DFT results

Task: estimate the GFN1-xTB (tight binding) result for W3MoS8 (space group P-6m2).
Answer: theoretical energy gap 0.82 eV
Experiment gives Mo0.25W0.75S2 (alloy, P63/mmc) an optical gap of 1.9 eV (1 layer, reflectance contrast at room temperature).